{"compound": "Ru4Pt2NiAl7", "space_group": "P4mm", "system": "at p = 12 GPa", "method": "PBEsol", "volume per atom [Å³ per atom]": 12.6}
{"compound": "Li2InGaO4", "space_group": "C2/m", "method": "MACE-MPA-0 (machine-learned potential)", "volume per atom [Å³ per atom]": 10.3}
{"compound": "vacancy-ordered double perovskite rubidium hexabromostannate", "space_group": "Fm-3m", "system": "biaxially strained by -0.75% in the (001) plane", "method": "r2SCAN", "volume per atom [Å³ per atom]": 34.3}
{"compound": "CdZnIn4O8", "space_group": "F-43m", "method": "SevenNet-l3i5 (machine-learned potential)", "volume per atom [Å³ per atom]": 13.9}
{"compound": "beta-tin nitride", "space_group": "P63/m", "method": "PBEsol", "volume per atom [Å³ per atom]": 16.5}
{"compound": "SrSc2HfO6", "space_group": "Pmc21", "method": "MACE-MPA-0 (machine-learned potential)", "volume per atom [Å³ per atom]": 12.4}
{"compound": "M'-type yttrium tantalate", "system": "biaxially strained by +0.8% in the (001) plane", "method": "PBEsol", "volume per atom [Å³ per atom]": 12.2, "measured": "unstrained YTaO4 (P2/c): volume = 12.25 Å³/atom (diffraction)"}
{"compound": "NbV4Mo", "space_group": "F-43m", "method": "PBEsol", "volume per atom [Å³ per atom]": 14.3}
{"compound": "AlNbO4", "space_group": "P-4m2", "method": "CHGNet 0.3.0 (machine-learned potential)", "volume per atom [Å³ per atom]": 10.3}
{"compound": "Co4SiGe3", "space_group": "R3", "method": "SevenNet-l3i5 (machine-learned potential)", "volume per atom [Å³ per atom]": 12.1}
{"compound": "In2AsSb", "space_group": "P3m1", "method": "WC", "volume per atom [Å³ per atom]": 31.2}
{"compound": "ordered Sn0.2Ge0.4Si0.4", "space_group": "R3m", "system": "at p = 1 GPa", "method": "PBEsol", "volume per atom [Å³ per atom]": 23.7}
{"compound": "RbRu2Ge2", "space_group": "Fddd", "system": "+2% biaxial strain in the (100) plane", "method": "PET-MAD-S 1.6 (machine-learned potential)", "volume per atom [Å³ per atom]": 22.0}
{"compound": "zinc-blende AlP", "space_group": "F-43m", "system": "at 3 GPa", "method": "PBEsol", "volume per atom [Å³ per atom]": 19.8}
{"compound": "GaVCGe", "space_group": "R3m", "method": "PET-OMat-S (machine-learned potential)", "volume per atom [Å³ per atom]": 15.7}
{"compound": "Sr2ZrTiO6", "space_group": "Pmm2", "method": "r2SCAN", "volume per atom [Å³ per atom]": 13.3}
{"compound": "L12 Au3Ni", "space_group": "Pm-3m", "system": "at p = 4 GPa", "method": "EAM (force field)", "volume per atom [Å³ per atom]": 15.2}
{"compound": "Sb2CO5", "space_group": "Imm2", "system": "at p = 1.5 GPa", "method": "LDA", "volume per atom [Å³ per atom]": 12.3}
{"compound": "NbTa2", "space_group": "P-3m1", "method": "PBEsol", "volume per atom [Å³ per atom]": 18.2}
{"compound": "TaSi4C5", "space_group": "R3m", "method": "PBEsol", "volume per atom [Å³ per atom]": 11.1}
{"compound": "CsSnBrCl2 perovskite", "space_group": "P4/mmm", "method": "PET-OMat-S (machine-learned potential)", "volume per atom [Å³ per atom]": 37.5}
{"compound": "NaCl-type tin selenide", "method": "PBEsol", "volume per atom [Å³ per atom]": 26.4, "measured": "volume = 27.27 Å³/atom (diffraction)"}
{"compound": "Ca2GdPt3As3", "space_group": "I41md", "method": "PBE+U", "volume per atom [Å³ per atom]": 21.8}
{"compound": "CdPb2SeTe2", "space_group": "P3m1", "method": "PBEsol", "volume per atom [Å³ per atom]": 39.0}
{"compound": "PNb2VO10", "space_group": "Pm", "method": "SevenNet-0 (machine-learned potential)", "volume per atom [Å³ per atom]": 14.2}
{"compound": "NaCl-type mercuric oxide", "method": "revPBE", "volume per atom [Å³ per atom]": 15.2, "measured": "HgO (Imm2): volume = 16.13 Å³/atom (diffraction)"}
{"compound": "Na2TaNbO6", "space_group": "R3", "system": "+0.75% uniaxial strain along [0001]", "method": "SevenNet-l3i5 (machine-learned potential)", "volume per atom [Å³ per atom]": 12.5}
{"compound": "ordered Zn3Sn0.5Ge0.5", "space_group": "Pmm2", "method": "r2SCAN", "volume per atom [Å³ per atom]": 17.4}
{"compound": "ReSTe", "space_group": "R3m", "method": "r2SCAN+D3(BJ)", "volume per atom [Å³ per atom]": 20.9, "measured": "ReSTe (F-43m): volume = 21.19 Å³/atom (diffraction)"}
{"compound": "A15 Mo3Pt", "space_group": "Pm-3n", "method": "PBEsol", "volume per atom [Å³ per atom]": 15.2, "measured": "volume = 15.50 Å³/atom (diffraction)"}
{"compound": "ordered Ge0.0625Si0.9375", "space_group": "Amm2", "system": "biaxially strained by +1.5% in the (010) plane", "method": "PBEsol", "volume per atom [Å³ per atom]": 20.7}
{"compound": "AlBAs2", "space_group": "C2/m", "method": "vdW-DF-C09", "volume per atom [Å³ per atom]": 17.8}